{"compound": "KTaO3", "space_group": "Pm-3m, #221", "system": "shear strain of +3.6% between the [001] and [110] directions", "method": "PET-OMat-S (machine-learned potential)", "remark": "without LO-TO splitting", "highest phonon wavenumber at q = 0 (without LO–TO splitting) [cm^-1]": 523, "experimental value": "unstrained KTaO3 (Pm-3m): highest zone-centre phonon = 546 cm⁻¹ (single crystal, 300 K, hyper-Raman scattering)"}
{"compound": "In4AlAs4Sb", "space_group": "R3m, #160", "system": "shear strain of +2.25% between the [1-100] and [11-20] directions", "method": "PET-MAD-S 1.6+D3(BJ) (machine-learned potential)", "remark": "without LO-TO splitting", "highest phonon wavenumber at q = 0 (without LO–TO splitting) [cm^-1]": 360}
{"compound": "TiRuAs", "space_group": "P-62m, #189", "method": "DFT (PBEsol)", "remark": "without LO-TO splitting", "highest phonon wavenumber at q = 0 (without LO–TO splitting) [cm^-1]": 313}
{"compound": "LaLu3N2Se2F2", "space_group": "Cm, #8", "method": "r2SCAN meta-GGA", "remark": "without LO-TO splitting", "highest phonon wavenumber at q = 0 (without LO–TO splitting) [cm^-1]": 597}